First-principles data

Q: What does ωB97X give for RbSnP in P3m1?
A: The calculated lowest direct band-gap energy E_dir is 5.244 eV.

Q: What does HSE06 give for cadmium carbodiimide in I-42d ((100) in-plane biaxial strain of +0.75%)?
A: The calculated lowest direct band-gap energy E_dir is 4.101 eV, the strain energy per atom is 0.409 meV/atom and the mean in-plane stress (negative in compression) is 0.518 GPa.

Q: What does MS-B86bl give for AgF in P63/mmc (+2.4% biaxial strain in the (0001) plane, other dimensions held) (remark: doubtful: the gap is so narrow that the bands may be crossed or inverted)?
A: The calculated lowest direct band-gap energy E_dir is 0.497 eV.
In the lab, unstrained AgF (Fm-3m) shows a smallest direct gap of 4.63 eV (single crystal, direct transition at zone centre).

Q: What does HSE06 give for BaMgO2 in P4/nmm (external pressure of 8 GPa)?
A: The calculated lowest direct band-gap energy E_dir is 4.444 eV.

Q: What does rVV10 give for Ga2TeS in P63mc (at 4 GPa)?
A: The calculated lowest direct band-gap energy E_dir is 0.320 eV.

Task: estimate the PBEsol result for Mg2As2S4BrCl in Cm.
Answer: calculated lowest direct band-gap energy E_dir 1.629 eV

Task: estimate the r2SCAN result for rubidium tantalate in R-3.
Answer: calculated lowest direct band-gap energy E_dir 4.954 eV

Task: estimate the LDA result for ordered ZnS0.25Se0.75 in Cm ((001) in-plane biaxial strain of -1.5%).
Answer: calculated lowest direct band-gap energy E_dir 1.184 eV

Q: What does evGW@r2SCAN give for lithium azide in C2/m?
A: The calculated lowest direct band-gap energy E_dir is 8.527 eV.

Task: estimate the TASK result for Mn2GeS4 in I-42m.
Answer: calculated lowest direct band-gap energy E_dir 2.734 eV

Q: What does M05 give for 1T-hafnium(IV) sulfide?
A: The calculated lowest direct band-gap energy E_dir is 3.714 eV.

Task: estimate the PBEsol result for gallium(III) phosphate in Cmcm (at the lattice parameters of GaVO4).
Answer: calculated lowest direct band-gap energy E_dir 2.312 eV
In the lab, unstrained GaPO4 (P3121) shows a band gap of 7.1 eV.

Q: What does LDA give for TlNaCdSnS4 in I-4 (remark: doubtful: it relaxed to a cell whose proportions differ from the given one's by over 8%)?
A: The calculated lowest direct band-gap energy E_dir is 2.266 eV.

Task: estimate the GW (G0W0@HSE06) result for wurtzite aluminium arsenide in P6_3mc.
Answer: calculated lowest direct band-gap energy E_dir 2.937 eV
As measured, AlAs (F-43m) has a smallest direct gap of 3.1 eV (0 K, at zone centre).

Q: What does optPBE-vdW give for In3GaAl2N6 in P3m1 ((0001) in-plane biaxial strain of +2.4%)?
A: The calculated lowest direct band-gap energy E_dir is 0.473 eV.

Q: What does r2SCAN give for NaY2AgSe4 in P2/m (-2% uniaxial strain parallel to [010])?
A: The calculated lowest direct band-gap energy E_dir is 2.236 eV.